According to SCAN, Al2PbGeI2 in P3m1 has a calculated bandgap energy of 0.0 eV.

At the DFT-PBE level, the neutral Al vacancy (VAl) (4-fold site) in monoclinic Mg2GaAl3O8 in C2/m (28-atom supercell, referenced to the pure elements) shows a formation energy E_f of 11.9 eV.

At the DFT-r2SCAN level, the (001) surface plane of orthorhombic TiSe in Pnma (film thickness 9.3 Å) (remark: doubtful: it includes the strain energy of another functional's geometry) shows a surface energy per unit area of 1.3 J m-2.

According to PET-OMat-S (machine-learned potential), the (010) surface plane of orthorhombic Mn2PAs in Pmc2_1 (film thickness 5.9 Å) has a surface energy per unit area of 1.8 J m-2.

At the WC level, the (111) surface plane of cubic NiCu2 in Fm-3m (film thickness 15.9 Å) (remark: doubtful: it includes the strain energy of another functional's geometry) shows a surface energy per unit area of 1.2 J m-2.

At the DFT-r2SCAN level, C15 ZrMo2 in Fd-3m shows a length of lattice vector a of 7.600 angstrom. As measured, it has a = 7.548 Å (diffraction).

According to rVV10, Ga substituting for Ge in GeSb2Se4 in R3m (1 in 4) has a length of lattice vector a of 4.098 angstrom, a lattice constant c of 39.68 angstrom, an average distance from the impurity site to the 3 nearest atoms of 2.465 angstrom and a ΔV/V (per-atom volumes) of 0.970 %.

At the HSE06@PBE level, the (001) surface plane of β-CsCl (film thickness 3.4 Å) shows an ionisation energy of 6.7 eV. Experimentally, CsCl (Pm-3m) has an ionisation energy of 7.71 eV (photoelectric threshold).